DFT results

tetragonal ScPt5Sb (P4/mmm, #123) (at 1.5 GPa) was studied in r²SCAN, where its N(E) within ~0.2 eV of EF equals 0.151 states/eV per atom. hexagonal Au5Pt (P-62m, #189) was studied in r²SCAN, where its N(E) within ~0.2 eV of EF equals 0.309 states/eV per atom, its Hill-averaged shear modulus GH equals 27.48 GPa, its aggregate Young's modulus Y (VRH) equals 78.17 GPa, its C11 equals 217.8 GPa, its C12 equals 164.6 GPa and its C13 equals 133.1 GPa. HfTiRu3 (P4mm) was studied in r²SCAN, where its N(E) within ~0.2 eV of EF equals 1.039 states/eV per atom. Within PBEsol, orthorhombic NdNi2Al5 (Immm, #71) is found to have a N(E) within ~0.2 eV of EF of 0.811 states/eV per atom, an electron spin polarization in an energy window around EF of 60.69 % and a maximum local spin moment of 3.067 Bohr magnetons. Within PBEsol+SOC, tetragonal Sr2Pd3Sb4 (P-4m2, #115) is found to have a N(E) within ~0.2 eV of EF of 0.412 states/eV per atom. SrPdCu4 (P-6m2) (+1.5% biaxial strain in the (0001) plane) was studied in r²SCAN (remark: doubtful: the k-mesh, or the interpolation on it, may be too coarse), where its N(E) within ~0.2 eV of EF equals 0.290 states/eV per atom. Within r2SCAN+SOC, orthorhombic Ti4MoGeSi2 (Imm2, #44) (+2.4% biaxial strain in the (001) plane, other dimensions held) is found to have a N(E) within ~0.2 eV of EF of 0.597 states/eV per atom. tetragonal Ni5GaP (P4/mmm, #123) (+1% biaxial strain in the (100) plane) was studied in HSE03, where its N(E) within ~0.2 eV of EF equals 0.110 states/eV per atom, its strain energy per atom equals 2.046 meV/atom and its half-trace of the in-plane stress tensor (compression negative) equals 2.836 GPa. monoclinic CoNiAl2 (P21/m, #11) was studied in HSE06, where its N(E) within ~0.2 eV of EF equals 0.275 states/eV per atom. Within PBEsol, monoclinic Mg2Ir2Ga3 (C2/m, #12) is found to have a N(E) within ~0.2 eV of EF of 0.378 states/eV per atom. Fe3Ir (P4/mmm) was studied in r²SCAN, where its N(E) within ~0.2 eV of EF equals 0.324 states/eV per atom, its Fermi velocity averaged over the Fermi surface equals 5.087 10⁵ m/s, its electron spin polarization in an energy window around EF equals -21.52 % and its maximum local spin moment equals 3.133 Bohr magnetons. cubic Cr3Si (Fm-3m, #225) was studied in revTPSS (remark: doubtful), where its N(E) within ~0.2 eV of EF equals 0.572 states/eV per atom, its Fermi velocity averaged over the Fermi surface equals 2.769 10⁵ m/s, its electron spin polarization in an energy window around EF equals -51.63 % and its maximum local spin moment equals 1.507 Bohr magnetons. Within PBEsol, hexagonal Mn4GeC2As (P-6m2, #187) is found to have a N(E) within ~0.2 eV of EF of 0.611 states/eV per atom, an electron spin polarization in an energy window around EF of -28.62 %, a maximum local spin moment of 1.784 Bohr magnetons, a magnetocrystalline anisotropy per atom (positive favours an easy axis over an easy plane) of -0.016 meV/atom, a volumetric magnetocrystalline anisotropy Kmc (positive for easy axis, negative for easy plane) of -0.236 MJ/m³ and an orbital moment m_orb of the most strongly magnetic element of 0.004 Bohr magnetons. When MnCoGe (hexagonal Ni2In-type, P63/mmc) is measured, the ordered moment is 2.4 μB (for Mn, NMR). hexagonal MnCoGe (P63/mmc, #194) (-1.5% uniaxial strain along [11-20]) was studied in SOGGA, where its N(E) within ~0.2 eV of EF equals 0.799 states/eV per atom, its electron spin polarization in an energy window around EF equals -11.75 % and its maximum local spin moment equals 2.474 Bohr magnetons. Within BEEF-vdW, trigonal V2TeSe6 (P-31m, #162) (on the lattice of Sn2TeSe6) is found to have a N(E) within ~0.2 eV of EF of 1.111 states/eV per atom, an electron spin polarization in an energy window around EF of 92.25 % and a maximum local spin moment of 1.476 Bohr magnetons. Within BEEF-vdW, tetragonal WV4 (I4/m, #87) is found to have a N(E) within ~0.2 eV of EF of 1.420 states/eV per atom. Within WC, Ta4Mo3Ir (Pmmm) (+2.4% biaxial strain in the (001) plane) is found to have a N(E) within ~0.2 eV of EF of 0.582 states/eV per atom. Within r²SCAN, cubic HfGaIr2 (Fm-3m, #225) (on the lattice of HfMnIr2) is found to have a N(E) within ~0.2 eV of EF of 0.998 states/eV per atom, a Fermi velocity averaged over the Fermi surface of 2.722 10⁵ m/s, a C11 of 49.61 GPa, a C12 of 307.0 GPa and a C44 of 69.57 GPa. CuAuSn (I4/mmm) (+2.4% uniaxial strain along [100]) was studied in MS1, where its N(E) within ~0.2 eV of EF equals 0.295 states/eV per atom. tetragonal Pt8Cu (I4/mmm, #139) was studied in r2SCAN+SOC, where its N(E) within ~0.2 eV of EF equals 1.133 states/eV per atom. Within optB88-vdW, rhombohedral Mg4RhNi2Ag (R-3m, #166) is found to have a N(E) within ~0.2 eV of EF of 0.513 states/eV per atom. Within LDA, tetragonal BaNiPb3 (I4mm, #107) (on the lattice of BaPdPb3) is found to have a N(E) within ~0.2 eV of EF of 0.381 states/eV per atom. Within r²SCAN, Rh5Cu2 (Immm) (on the lattice of Co5Cu2) is found to have a N(E) within ~0.2 eV of EF of 0.939 states/eV per atom. hexagonal Hf2Si (P-62m, #189) was studied in TPSS, where its N(E) within ~0.2 eV of EF equals 0.417 states/eV per atom.